Calculated properties

GGA-PBEsol predicts that AgCu₄Y [F-43m, #216] (remark: without LO-TO splitting) has a highest Γ-point phonon frequency of 288 cm-1.

Experimentally, unstrained GdAsO4 (I41/amd) has a highest zone-centre phonon of 887 cm⁻¹ (polarised Raman). GGA-PBEsol predicts that gadolinium orthoarsenate [I4₁/amd, #141] (+3.38% shear deformation between [110] and [001]) (remark: without LO-TO splitting) has a highest Γ-point phonon frequency of 849 cm-1.

GGA-PBEsol predicts that CoI₆Na₂Sn [R3, #146] (remark: without LO-TO splitting) has a highest Γ-point phonon frequency of 143 cm-1.

r²SCAN gives CoGaNi₂ [P4/mmm, #123] (-2% strain applied along the [001] axis) (remark: without LO-TO splitting) a highest Γ-point phonon frequency of 282 cm-1.

Experimentally, unstrained TiO2 (P42/mnm) has a highest zone-centre phonon of 828 cm⁻¹ (300 K, polarised Raman). GFN1-xTB (tight binding) predicts that brookite TiO2 [Pbca] (+6.75% shear strain between [100] and [001]) (remark: without LO-TO splitting) has a highest Γ-point phonon frequency of 749 cm-1.

GGA-PBEsol gives B2 InRh ((110) in-plane biaxial strain of +1.6%, no out-of-plane cell relaxation) (remark: without LO-TO splitting) a highest Γ-point phonon frequency of 171 cm-1.

SevenNet-l3i5 (machine-learned potential) predicts that CoNiPt₂ [C2/m, #12] (remark: without LO-TO splitting) has a highest Γ-point phonon frequency of 265 cm-1.

HSE gives Cd5ZnSeS3Te2 [Cm] (-1% biaxial strain in the (010) plane) (remark: without LO-TO splitting) a highest Γ-point phonon frequency of 294 cm-1.

HSE predicts that AsCaCdSbSr [Cmc2₁, #36] (+1% strain applied along the [100] axis) (remark: without LO-TO splitting) has a highest Γ-point phonon frequency of 216 cm-1.

GGA-PBEsol predicts that Ca₂In₃Zn [Cm, #8] (remark: without LO-TO splitting) has a highest Γ-point phonon frequency of 181 cm-1.

GGA-PBEsol gives CdSnTe₄Zn₂ [C2/m, #12] (+2% equibiaxial strain in (010)) (remark: without LO-TO splitting) a highest Γ-point phonon frequency of 141 cm-1.

GGA-PBEsol gives MgMoRh2 [P4/mmm] (remark: without LO-TO splitting) a highest Γ-point phonon frequency of 295 cm-1.

BLYP predicts that LaO₆PbSb [P312, #149] (at 20 GPa) (remark: without LO-TO splitting) has a highest Γ-point phonon frequency of 694 cm-1.

PET-MAD-S 1.6 (machine-learned potential) gives Hg₆S₃SnTe₄ [Cm, #8] (remark: without LO-TO splitting) a highest Γ-point phonon frequency of 312 cm-1.

DFT-LDA predicts that Cl₆Cu₂Te [R-3, #148] (remark: without LO-TO splitting) has a highest Γ-point phonon frequency of 293 cm-1.

GGA-PBEsol gives In₄SrY [I-4m2, #119] (remark: without LO-TO splitting) a highest Γ-point phonon frequency of 204 cm-1.